crystal	space group	case	theory	remark	result	measured
NiAs-type NiTe	P63/mmc	-	RPBE	-	density of electronic states g(E) within roughly 0.2 eV on either side of the Fermi level 0.605 states/eV per atom	-
TiMo3	P2/m	-	DFT-LDA	-	density of electronic states g(E) within roughly 0.2 eV on either side of the Fermi level 0.760 states/eV per atom; average vF 4.888 10⁵ m/s	-
fluorite-type lanthanum dihydride	-	-	DFT (PBE)	-	density of electronic states g(E) within roughly 0.2 eV on either side of the Fermi level 0.313 states/eV per atom; average vF 5.190 10⁵ m/s	-
fluorite-type LuH2	Fm-3m	-	WC	-	density of electronic states g(E) within roughly 0.2 eV on either side of the Fermi level 0.191 states/eV per atom; average vF 7.218 10⁵ m/s	-
B11 TiAu	-	-	DFT (PBE)	-	density of electronic states g(E) within roughly 0.2 eV on either side of the Fermi level 0.523 states/eV per atom; average vF 3.978 10⁵ m/s	-
bcc molybdenum	-	-	DFT (PBE)	-	density of electronic states g(E) within roughly 0.2 eV on either side of the Fermi level 0.632 states/eV per atom; average vF 7.822 10⁵ m/s; GH 120.5 GPa; polycrystalline Young's modulus (Hill) 313.0 GPa; stiffness matrix element C11 464.1 GPa; stiffness matrix element C12 157.4 GPa	shear modulus = 120 GPa (polycrystal, arc-cast), Young's modulus = 324 GPa (bcc), C11 = 463 GPa (single crystal, 293 K), C12 = 163 GPa (body-centered cubic, quoted earlier experiment)
CsCl-type PdCu	-	-	DFT (PBEsol)	doubtful	density of electronic states g(E) within roughly 0.2 eV on either side of the Fermi level 0.686 states/eV per atom	-
Ga₂Cu	P3̄m1, No. 164	-	DFT-LDA	-	density of electronic states g(E) within roughly 0.2 eV on either side of the Fermi level 0.266 states/eV per atom; average vF 10.93 10⁵ m/s	-
B2 ScAg	Pm3̄m, No. 221	-	DFT-LDA	-	density of electronic states g(E) within roughly 0.2 eV on either side of the Fermi level 0.864 states/eV per atom; average vF 4.338 10⁵ m/s; polarization-averaged intraband plasma energy 5.019 eV; direction-averaged resistivity scaling figure of merit (ρ0λ) 9.950 10⁻¹⁶ Ω m²	-
Ga₃Ni₂	P3̄m1, No. 164	-	DFT (PBEsol)	-	density of electronic states g(E) within roughly 0.2 eV on either side of the Fermi level 0.273 states/eV per atom; polarization-averaged intraband plasma energy 5.507 eV; ħω_p,ab 5.904 eV; c-axis Drude plasma frequency 4.614 eV; direction-averaged resistivity scaling figure of merit (ρ0λ) 12.77 10⁻¹⁶ Ω m²; resistivity–mean free path product in the basal plane 11.25 10⁻¹⁶ Ω m²	-
fluorite-type AuGa₂	-	-	DFT (PBE)	-	density of electronic states g(E) within roughly 0.2 eV on either side of the Fermi level 0.327 states/eV per atom; average vF 11.16 10⁵ m/s	-
B1 titanium carbide	-	-	optB88-vdW	-	density of electronic states g(E) within roughly 0.2 eV on either side of the Fermi level 0.146 states/eV per atom; polarization-averaged intraband plasma energy 3.572 eV; direction-averaged resistivity scaling figure of merit (ρ0λ) 23.64 10⁻¹⁶ Ω m²	-
alpha-zirconium	P6₃/mmc, No. 194	-	rSCAN	-	density of electronic states g(E) within roughly 0.2 eV on either side of the Fermi level 0.853 states/eV per atom; average vF 3.784 10⁵ m/s	-
hcp Ag	P63/mmc	-	DFT (PBE)	-	density of electronic states g(E) within roughly 0.2 eV on either side of the Fermi level 0.288 states/eV per atom; average vF 12.96 10⁵ m/s	-
LuAuGe	P6₃mc, No. 186	+4.5% biaxial strain in the (0001) plane, other dimensions held	r2SCAN meta-GGA	-	density of electronic states g(E) within roughly 0.2 eV on either side of the Fermi level 0.120 states/eV per atom; total energy per atom referenced to zero strain 63.16 meV per atom; average in-plane stress (σxx + σyy)/2 (tensile > 0) 9.882 GPa	-
Au₂AgSn	P6̄m2, No. 187	-	r2SCAN meta-GGA	-	density of electronic states g(E) within roughly 0.2 eV on either side of the Fermi level 0.487 states/eV per atom; average vF 8.034 10⁵ m/s	-
δ-Al₃Ni₂	-	-	LDA (VWN)	-	density of electronic states g(E) within roughly 0.2 eV on either side of the Fermi level 0.259 states/eV per atom	-
ZrRuNb2N4	P-6m2	-	DFT (PBEsol)	-	density of electronic states g(E) within roughly 0.2 eV on either side of the Fermi level 0.472 states/eV per atom	-
Ta₂W₃	R3̄m, No. 166	-	DFT (PBE)	-	density of electronic states g(E) within roughly 0.2 eV on either side of the Fermi level 0.404 states/eV per atom	-
Ag₂Cd	R3̄m, No. 166	-	revPBE	-	density of electronic states g(E) within roughly 0.2 eV on either side of the Fermi level 0.292 states/eV per atom	-
NiCuAl	P3m1	-	LDA+SOC	-	density of electronic states g(E) within roughly 0.2 eV on either side of the Fermi level 0.519 states/eV per atom; average vF 5.003 10⁵ m/s	-
NbRh3	Pm-3m	-	PBE+SOC	-	density of electronic states g(E) within roughly 0.2 eV on either side of the Fermi level 0.602 states/eV per atom; average vF 4.981 10⁵ m/s	-
TiMoN₂	P6₃/mmc, No. 194	-	RPBE	-	density of electronic states g(E) within roughly 0.2 eV on either side of the Fermi level 0.615 states/eV per atom	-
RhS2	P42/mnm	-	vdW-DF-cx	-	density of electronic states g(E) within roughly 0.2 eV on either side of the Fermi level 1.213 states/eV per atom	-
rock-salt ScAs	Fm-3m	-1% biaxial strain in the (001) plane	PW91	-	density of electronic states g(E) within roughly 0.2 eV on either side of the Fermi level 0.134 states/eV per atom	-
TaP	P-6m2	-	vdW-DF-C09	-	density of electronic states g(E) within roughly 0.2 eV on either side of the Fermi level 0.149 states/eV per atom	-
Zr₂Ni	I4/mcm, No. 140	at 3 GPa	DFT (PBE)	-	density of electronic states g(E) within roughly 0.2 eV on either side of the Fermi level 1.055 states/eV per atom	-
Al	Fm-3m	at 5 GPa	r2SCAN meta-GGA	-	density of electronic states g(E) within roughly 0.2 eV on either side of the Fermi level 0.330 states/eV per atom; average vF 15.56 10⁵ m/s	-
AlB2-type magnesium diboride	-	+0.8% uniaxial strain along [0001]	vdW-DF-cx	-	density of electronic states g(E) within roughly 0.2 eV on either side of the Fermi level 0.238 states/eV per atom; average vF 8.251 10⁵ m/s; total energy per atom referenced to zero strain 0.652 meV per atom; σ (uniaxial, tension positive) 2.270 GPa	-
hcp yttrium	P6₃/mmc, No. 194	-	r2SCAN meta-GGA	-	density of electronic states g(E) within roughly 0.2 eV on either side of the Fermi level 1.845 states/eV per atom; average vF 2.927 10⁵ m/s; polarization-averaged intraband plasma energy 3.916 eV; ħω_p,ab 3.213 eV; c-axis Drude plasma frequency 5.036 eV; direction-averaged resistivity scaling figure of merit (ρ0λ) 10.76 10⁻¹⁶ Ω m²	-
Ru₂Cu	P3̄m1, No. 164	on the lattice of Ru2Ir	PW91	-	density of electronic states g(E) within roughly 0.2 eV on either side of the Fermi level 1.220 states/eV per atom; average vF 3.759 10⁵ m/s	-
B2 RuAl	Pm-3m	-	r2SCAN meta-GGA	-	density of electronic states g(E) within roughly 0.2 eV on either side of the Fermi level 0.742 states/eV per atom; average vF 5.883 10⁵ m/s; polarization-averaged intraband plasma energy 7.997 eV; direction-averaged resistivity scaling figure of merit (ρ0λ) 5.579 10⁻¹⁶ Ω m²	-